Simulation summary

Crystal	Space group	System	expt.	Theory	Result
orthorhombic Cd2MgO4Sn	Imm2, orthorhombic	at 15 GPa	-	BEEF-vdW	N(E) within ~0.2 eV of EF 0.106 states/eV per atom
NbMoCu3Al3	Pmm2	-	-	r2SCAN	atomic volume 14.2 Å^3/atom
cubic Ba2O6TiW	Fm-3m, cubic	-	-	TM	N(E) within ~0.2 eV of EF 0.301 states/eV per atom
tetragonal CaN2Ti	I4_1/amd, tetragonal	-	CaN2Ti (Pmmn): volume = 13.41 Å³/atom (293 K, diffraction)	HSE06	atomic volume 11.6 Å^3/atom
monoclinic Ca3Ir2Sr2	C2/m, monoclinic	-	-	r2SCAN	N(E) within ~0.2 eV of EF 0.469 states/eV per atom; shear modulus (VRH average) 18.16 GPa; Hill Young's modulus EH 46.69 GPa; Poisson's ratio νH in the Hill approximation 0.286; polycrystalline longitudinal elastic wave velocity vl 3.315 km/s; polycrystalline shear wave velocity 1.815 km/s
ZrHg2Sb	I-4m2	-2.4% biaxial strain in the (001) plane	-	HSE06	atomic volume 21.6 Å^3/atom
hexagonal CoSnTi	P-62m, hexagonal	-	-	PET-OMat-S (machine-learned potential)	bulk modulus 142 GPa
MgHgGe2P4	I-4	-	-	r2SCAN	direction-averaged hole mass mh (harmonic mean) 0.275 m_e; median of the energy distribution of optical transitions 3.971 eV